DFT results

Within B3PW91, neutral interstitial Ca (Ca_{i}) in calcium metagermanate (space group #15) (40-atom cell) is found to have a calculated maximum bandgap in the neighbourhood of the Fermi energy of 4.212 eV and a calculated energy gap between occupied and unoccupied states of 4.212 eV.
Bi at the Zn position (Bi_{Zn}) in Ba2ZnO3 (barium zinc oxide) (space group #15) (1 in 4) was studied in PBE0-1/3 (remark: doubtful), where its calculated maximum bandgap in the neighbourhood of the Fermi energy equals 2.479 eV.
Se at the Te position (Se_{Te}) (site 1 of 3) in Cd2Hg2STe3 (space group #25) (1 in 12) was studied in SCAN0, where its calculated maximum bandgap in the neighbourhood of the Fermi energy equals 1.177 eV and its calculated energy gap between occupied and unoccupied states equals 1.177 eV.
Within hybrid DFT (HSE06), Sc at the Sr position (Sc_{Sr}) in cubic strontium titanate (1 in 8) is found to have a calculated maximum bandgap in the neighbourhood of the Fermi energy of 3.375 eV and a calculated energy gap between occupied and unoccupied states of 0.000 eV. As measured, undoped SrTiO3 (Pm-3m) has a band gap of 3.2 eV (bulk).
Nb at the Ga position (Nb_{Ga}) (site 2 of 2) in beta-gallium(III) selenide (1 in 12) was studied in DFT (r2SCAN), where its calculated maximum bandgap in the neighbourhood of the Fermi energy equals 0.892 eV and its calculated energy gap between occupied and unoccupied states equals 0.892 eV. In the lab, undoped Ga2Se3 (β, Cc) shows a band gap of 2.04 eV (77 K, indirect, electroabsorption).
Within DFT-LDA, a neutral missing Al atom (v_{Al}) (site 2 of 3) in Ga3Al4BN8 (space group #8) (32-atom cell) is found to have a calculated maximum bandgap in the neighbourhood of the Fermi energy of 2.109 eV and a calculated energy gap between occupied and unoccupied states of 0.000 eV.
Cd3Hg2ZnS6 (cadmium mercury zinc sulfide) (space group #156) was studied in DFT (PBEsol), where its calculated maximum bandgap in the neighbourhood of the Fermi energy equals 0.291 eV and its calculated energy gap between occupied and unoccupied states equals 0.291 eV.
Within MN12-SX, Ba2LaTaO6 (barium lanthanum tantalum oxide) (space group #148) is found to have a calculated maximum bandgap in the neighbourhood of the Fermi energy of 5.297 eV and a calculated energy gap between occupied and unoccupied states of 5.297 eV.
Within hybrid DFT (HSE06), a neutral Cs vacancy in Cs2KRhF6 (space group Fm-3m) (40-atom cell) (remark: doubtful: the run may have ended in a false, metastable or unconverged electronic or spin state) is found to have a calculated maximum bandgap in the neighbourhood of the Fermi energy of 4.024 eV, a calculated energy gap between occupied and unoccupied states of 0.000 eV and a largest atomic spin magnetic moment of 0.172 Bohr magnetons.
Sc2InAlN4 (scandium indium aluminum nitride) (space group #160) was studied in hybrid DFT (HSE06), where its calculated maximum bandgap in the neighbourhood of the Fermi energy equals 2.065 eV and its calculated energy gap between occupied and unoccupied states equals 2.065 eV.
A neutral missing Zn atom (v_{Zn}) (site 3 of 4) in Mg4Zn4S7Se (space group #156) (48-atom cell) was studied in HISS, where its calculated maximum bandgap in the neighbourhood of the Fermi energy equals 2.920 eV, its calculated energy gap between occupied and unoccupied states equals 0.000 eV, its net spin magnetization integrated over the cell equals 2 Bohr magnetons and its largest atomic spin magnetic moment equals 0.414 Bohr magnetons.
Within BEEF-vdW, Zr3S2Se4 (space group #156) is found to have a calculated maximum bandgap in the neighbourhood of the Fermi energy of 0.411 eV and a calculated energy gap between occupied and unoccupied states of 0.411 eV.
A neutral missing O atom (v_{O}) (site 1 of 4) in RbAuS2O8 (space group #2) (36-atom cell) was studied in DD-RSH-CAM, where its calculated maximum bandgap in the neighbourhood of the Fermi energy equals 5.776 eV and its calculated energy gap between occupied and unoccupied states equals 5.776 eV.
Within hybrid DFT (HSE06), Se at the O position (Se_{O}) (next to 2 Ca and 2 Sn) in perovskite calcium stannate (1 in 24) is found to have a calculated maximum bandgap in the neighbourhood of the Fermi energy of 3.087 eV and a calculated energy gap between occupied and unoccupied states of 3.087 eV. Measurements on undoped CaSnO3 (orthorhombic perovskite, Pnma) find a band gap of 4.4 eV.
Within PBEsol+D3, La substituting for Ba (next to 4 Cl and 2 Si) in Ba4SiCl4 (space group C2/m) (1 in 12) is found to have a calculated maximum bandgap in the neighbourhood of the Fermi energy of 0.280 eV and a calculated energy gap between occupied and unoccupied states of 0.000 eV.
orthorhombic AgCNS (space group Pnnm) was studied in hybrid DFT (HSE06), where its calculated maximum bandgap in the neighbourhood of the Fermi energy equals 3.446 eV and its calculated energy gap between occupied and unoccupied states equals 3.446 eV. Measurements on AgCNS (C2/c) find a band gap of 3.4 eV (powder, nanostructure, diffuse reflectance).
Within hybrid DFT (HSE06), n = 2 Ruddlesden–Popper Sr3Ti2O7 is found to have a calculated maximum bandgap in the neighbourhood of the Fermi energy of 3.400 eV and a calculated energy gap between occupied and unoccupied states of 3.400 eV. Measurements on it find a band gap of 3.2 eV (layered perovskite).
Within DFT (r2SCAN), a neutral missing F atom (v_{F}) (3-fold site) in rubidium difluoroiodate (space group #29) (24-atom cell) (remark: doubtful) is found to have a calculated maximum bandgap in the neighbourhood of the Fermi energy of 1.617 eV.
Within HSEsol, I at the Se position (I_{Se}) (7-fold site) in Rb2SrSn2Se4 (rubidium strontium tin selenide) (space group #12) (1 in 12) is found to have a calculated maximum bandgap in the neighbourhood of the Fermi energy of 0.727 eV, a calculated energy gap between occupied and unoccupied states of 0.727 eV, a net spin magnetization integrated over the cell of 1 Bohr magnetons and a largest atomic spin magnetic moment of 0.285 Bohr magnetons.
Within DFT (PBEsol), a neutral missing F atom (v_{F}) in a sheet of Sc2CF2 (35-atom cell) is found to have a calculated maximum bandgap in the neighbourhood of the Fermi energy of 1.002 eV and a calculated energy gap between occupied and unoccupied states of 0.000 eV.
Within r2SCANh, a neutral Te-on-Se antisite in TeSe2 (space group C2) (24-atom cell) is found to have a calculated maximum bandgap in the neighbourhood of the Fermi energy of 1.177 eV and a calculated energy gap between occupied and unoccupied states of 1.177 eV.
A neutral As-on-Sb antisite defect (As_{Sb}) (site 1 of 2) in In2Ga2AsSb3 (space group #38) (32-atom cell) was studied in r2SCAN50, where its calculated maximum bandgap in the neighbourhood of the Fermi energy equals 1.723 eV and its calculated energy gap between occupied and unoccupied states equals 1.723 eV.
H at the O position (H_{O}) (site 2 of 3) in strontium stannate (space group #11) (1 in 18) was studied in hybrid DFT (HSE06), where its calculated maximum bandgap in the neighbourhood of the Fermi energy equals 1.941 eV, its calculated energy gap between occupied and unoccupied states equals 1.328 eV, its net spin magnetization integrated over the cell equals 1 Bohr magnetons and its largest atomic spin magnetic moment equals 0.200 Bohr magnetons. As measured, undoped SrSnO3 (orthorhombic, Pnma) has an optical gap of 3.88 eV (powder, UV-Vis reflectance).
Rb2Sn2O3 (rubidium tin oxide) (space group #166) was studied in B3LYP, where its calculated maximum bandgap in the neighbourhood of the Fermi energy equals 2.314 eV and its calculated energy gap between occupied and unoccupied states equals 2.314 eV.
Within revPBE0, SnGe2Si2 (space group #2) is found to have a calculated maximum bandgap in the neighbourhood of the Fermi energy of 1.458 eV and a calculated energy gap between occupied and unoccupied states of 1.458 eV.
Ni at the Mg position (Ni_{Mg}) in wolframite-type magnesium tungstate (space group #13) (1 in 8) was studied in r2SCAN+rVV10, where its calculated maximum bandgap in the neighbourhood of the Fermi energy equals 2.800 eV and its calculated energy gap between occupied and unoccupied states equals 2.800 eV. In experiments on MgWO4 (P2/c), the optical gap is 4.17 eV (at an unstated temperature, by ultraviolet–visible spectroscopy, on a sample made by solid-state reaction).
Within hybrid DFT (HSE06), In at the Mg position (In_{Mg}) in Li2Mg2BiAs (lithium magnesium bismuth arsenide) (space group #115) (1 in 8) is found to have a calculated maximum bandgap in the neighbourhood of the Fermi energy of 0.269 eV and a calculated energy gap between occupied and unoccupied states of 0.000 eV.
Within MS-B86bl, a neutral Al-on-Nb antisite defect (Al_{Nb}) (5-fold site) in ScAlNb2O8 (scandium aluminum niobium oxide) (space group #8) (36-atom cell) is found to have a calculated maximum bandgap in the neighbourhood of the Fermi energy of 2.373 eV and a calculated energy gap between occupied and unoccupied states of 0.646 eV.
Within TM, Cd at the Zn position (Cd_{Zn}) in Sc2ZnSnN4 (scandium zinc tin nitride) (space group #6) (1 in 4) is found to have a calculated maximum bandgap in the neighbourhood of the Fermi energy of 0.788 eV and a calculated energy gap between occupied and unoccupied states of 0.788 eV.
S at the As position (S_{As}) in arsenic telluride (space group #2) (1 in 18) was studied in HSE06+D3(BJ) (remark: doubtful), where its calculated maximum bandgap in the neighbourhood of the Fermi energy equals 0.265 eV and its calculated energy gap between occupied and unoccupied states equals 0.000 eV. In experiments on undoped As2Te3 (C2/m), the band gap is 1.0 eV (298 K).
Within hybrid DFT (HSE06), Cl substituting for N in wurtzite InN (space group P63mc) (1 in 18) is found to have a calculated maximum bandgap in the neighbourhood of the Fermi energy of 0.330 eV and a calculated energy gap between occupied and unoccupied states of 0.000 eV. When undoped InN (P63mc) is measured, the band gap is 0.7 eV (approximate).
Na substituting for Ga (site 1 of 2) in GaSe (space group P-6m2) (1 in 16) was studied in r2SCAN+D3(BJ), where its calculated maximum bandgap in the neighbourhood of the Fermi energy equals 0.532 eV and its calculated energy gap between occupied and unoccupied states equals 0.532 eV. When undoped GaSe (layered bulk, P-6m2) is measured, the band gap is 2.1 eV (photoluminescence).